Computed values

Task: estimate the GGA-PBEsol result for ordered Hg0.5Cd0.5S0.75Se0.25 in Pmm2.
Answer: computed band gap 0.00 eV

Q: What does HSE03+SOC give for Rh3Ni3Ru2Al8 in P4mm?
A: The computed band gap is 0.00 eV.

Q: What does evGW0@r2SCAN give for B8 BeSe (at 4 GPa)?
A: The computed band gap is 1.07 eV.
In experiments on BeSe (F-43m) at ambient pressure, the band gap is 4.0 eV.

Q: What does DSH give for TlVF8 in Amm2?
A: The computed band gap is 5.43 eV.

Q: What does mBEEF give for Pd2TeSeO6 in Cm?
A: The computed band gap is 1.27 eV.

Q: What does HSE give for MnRu2Co3 in C2/m (in the MnFe2Co3 lattice)?
A: The computed band gap is 0.00 eV.

Q: What does GW (G₀W₀@r2SCAN) give for SiSn in P-3m1 (-1% uniaxial strain along [11-20]) (remark: doubtful)?
A: The computed band gap is 0.69 eV.

Task: estimate the HSE06+D3(BJ) result for NiNb2S4Se2 in C2/m (under +1.2% shear between [001] and [010]).
Answer: computed band gap 0.00 eV

Q: What does B3LYP give for BiAs3Se6 in P21/m (-1.5% biaxial strain in the (001) plane)?
A: The computed band gap is 1.56 eV.

Task: estimate the GGA-PBEsol result for HfWN2 in P-6 (under biaxial strain of +0.8% in the (10-10) plane).
Answer: computed band gap 0.00 eV

Q: What does HSE give for TiCrP in P-62m (+2.4% biaxial strain in the (0001) plane, other dimensions held)?
A: The computed band gap is 0.00 eV.

Q: What does HSE give for TaTiNbMo5 in I4mm?
A: The computed band gap is 0.00 eV.

Task: estimate the rSCAN result for Zr4PtGa in I422.
Answer: computed band gap 0.00 eV

Task: estimate the HSE result for Pb3SnTe4 in Cmmm.
Answer: computed band gap 0.78 eV

Q: What does GAM give for Fe5CoPt6 in Immm?
A: The computed band gap is 0.00 eV.

Task: estimate the r²SCAN result for Au2GaAsSe4 in I-4 (on the lattice of Ag2GaAsSe4).
Answer: computed band gap 0.56 eV

Task: estimate the B3LYP result for ordered Cd0.4Zn0.6S0.6Te0.4 in R3m (in the Mg2Zn3S3Te2 lattice).
Answer: computed band gap 1.65 eV

Task: estimate the GGA-PBEsol result for MnScSb2 in P-3m1.
Answer: computed band gap 0.00 eV

Task: estimate the SOGGA11 result for Ag2Al in I4/mmm.
Answer: computed band gap 0.00 eV

Task: estimate the GW (G₀W₀@PBEsol) result for ferroelectric LiTaO3 in R3c.
Answer: computed band gap 5.41 eV
Experiment gives it a band gap of 4.8 eV.

Task: estimate the HSEsol result for SrIr4P3 in P4/mmm.
Answer: computed band gap 0.00 eV

Q: What does HSE give for SnMoSSe3 in Pm?
A: The computed band gap is 0.00 eV.

Task: estimate the evGW0@PBEsol result for LaSO in Cmce.
Answer: computed band gap 3.20 eV
Measurements on it find a band gap of 2.56 eV (powder, diffuse reflectance).

Task: estimate the r2SCAN+D4+SOC result for Cu2CdSiS2Se2 in C2.
Answer: computed band gap 1.11 eV

Task: estimate the HSE result for ordered GaSn0.5Ge0.5SbTe4 in Pm.
Answer: computed band gap 0.00 eV

Q: What does r²SCAN give for CdAlInS2Te2 in C2?
A: The computed band gap is 1.59 eV.

Q: What does r2SCAN+rVV10 give for Al2Ga5N4As3 in Imm2?
A: The computed band gap is 0.00 eV.

Q: What does DD-PBE0 give for Ag2AsOF5 in Imm2?
A: The computed band gap is 5.72 eV.

Q: What does revPBE0 give for Cd2ZnTe3 in P3m1?
A: The computed band gap is 2.42 eV.

Task: estimate the GW (G₀W₀@PBEsol) result for RbLiSiF6 in P312.
Answer: computed band gap 11.38 eV

Q: What does GGA-PBEsol give for NiPd2Sn4 in Cm (biaxially strained by -4.5% in the (010) plane, cell otherwise fixed)?
A: The computed band gap is 0.00 eV.

Q: What does HSE06+D3(BJ) give for In2B4N3As3 in Amm2?
A: The computed band gap is 0.62 eV.